First-principles data

PBEsol gives Cd4SSe2Te in P3m1 a calculated E_gap of 0.00 eV.
PBE predicts that hexagonal lanthanum(III) chloride has a calculated E_gap of 3.94 eV. Experiment gives it a band gap of 7.0 eV.
RPBE predicts that TaLi2AsO6 in R3 has a calculated E_gap of 2.99 eV.
HSE03 predicts that an ultrathin sheet of YSnSbTe4 (keeping the SnBiSbTe4 lattice) has a calculated E_gap of 0.79 eV.